Computed values

## Be8SeO7 in P3m1
r2SCAN meta-GGA results
calculated energy gap: 5.07 eV

## RbSbO2 in C2/c
HSE06 hybrid DFT results
calculated energy gap: 3.22 eV

## alpha-N in Pa-3, at 1.5 GPa
DD-r2SCANH results
calculated energy gap: 13.83 eV
experiment: N2 (Pa-3): optical gap 8.5 eV (film, 6 K, VUV absorption)

## AgZr4InC2 in P-6m2
DFT-LDA results
calculated energy gap: 0.00 eV

## rhombohedral N$_{6}$Nb$_{2}$Ta$_{3}$Ti in R32
HSE06 hybrid DFT results
calculated energy gap: 0.00 eV

## cubic H$_{6}$Na$_{2}$Pd in Fm-3m, +3% [001] uniaxial strain, lateral dimensions fixed
HSE06 hybrid DFT results
calculated energy gap: 3.80 eV

## AuGeBi in P3m1
HSE03+SOC results
calculated energy gap: 0.00 eV

## trigonal BGaNP in P3m1, at p = 4 GPa
vdW-DF-cx results
calculated energy gap: 0.57 eV